With DFT-PBEsol, we obtain for the Nb-Co-Sn compound Nb2Co3Sn2 (space group R3m, No. 160) an electronic DOS in a window of about ±0.2 eV centered on the Fermi energy of 0.949 states/eV per atom, a degree of spin polarisation around E_F of -50.46 % and a largest local spin magnetic moment μ_spin of 1.075 Bohr magnetons. With DFT-r2SCAN, we obtain for the Ba-Co-Zn-Al compound BaCoZnAl (space group R3m, No. 160) (+4.5% equibiaxial strain in (11-20)) an a of 4.402 Å, a lattice parameter c of 17.98 Å, a ρ of 4.947 g/cm³, an average nearest-neighbor distance of 2.675 Å, a shortest Al–X distance (X in the first shell) of 2.457 Å and a maximum distance from Al to its first-shell neighbors of 2.615 Å. With PET-OMAD-S (machine-learned potential), we obtain for Ga4Al3P4As3 (space group R3m, No. 160) a volume per atom of 21.3 A^3/atom. With DD-r2SCANH, we obtain for high-temperature barium metasilicate a theoretical band gap E_g of 8.14 eV. Calculations on CoNiAl12 (space group P-1) (+2.4% uniaxial strain along [001], other dimensions held) with DFT-PBEsol yield an electronic DOS in a window of about ±0.4 eV centered on the Fermi energy of 0.408 states/eV per atom, an elastic strain energy of 3.287 meV per atom and a uniaxial stress (+ tensile, − compressive) of 2.717 GPa. With DFT-r2SCAN, we obtain for the Y-Pd-Al compound YPd5Al4 (space group P4/mmm, No. 123) (uniaxial strain ∥ [100]: +1.5%) (remark: doubtful: the k-mesh, or the interpolation on it, may be too coarse) an elastic strain energy of 1.250 meV per atom and a uniaxial stress (+ tensile, − compressive) of 1.711 GPa. With PET-OMAD-S (machine-learned potential), we obtain for the lithium magnesium platinum silicide LiMgPt3Si (space group R3m, No. 160) a bulk modulus of 151 GPa. Calculations on the Cr-Al-Ga compound Cr3Al2Ga2 (space group Cmmm, No. 65) with DFT-r2SCAN yield an electronic DOS in a window of about ±0.2 eV centered on the Fermi energy of 0.435 states/eV per atom, a degree of spin polarisation around E_F of 10.87 % and a largest local spin magnetic moment μ_spin of 3.186 Bohr magnetons. Calculations on the Mn-Fe-Co compound MnFe2Co3 (space group C2/m, No. 12) with DFT-PBEsol yield a lowest optical-branch frequency at the BZ center (negative for an imaginary mode) of 165.3 cm-1. Calculations on the magnesium aluminum selenide Mg2Al2Se5 (space group P-3m1, No. 164) (1 GPa) with DD-RSH-CAM yield a theoretical smallest valence-to-conduction band gap at the same k-point of 2.629 eV. Calculations on yttrium platinum borocarbide (space group I4/mmm, No. 139) (uniaxial strain ∥ [001]: -1%) with DFT-r2SCAN yield a volume per atom of 12.8 A^3/atom. Calculations on AgNCO (space group Cmcm, No. 63) (8 GPa) with HSE06+D3 yield a theoretical band gap E_g of 2.84 eV. Measurements on AgNCO (Cmcm) at ambient pressure find an optical gap of 4.0 eV (optical).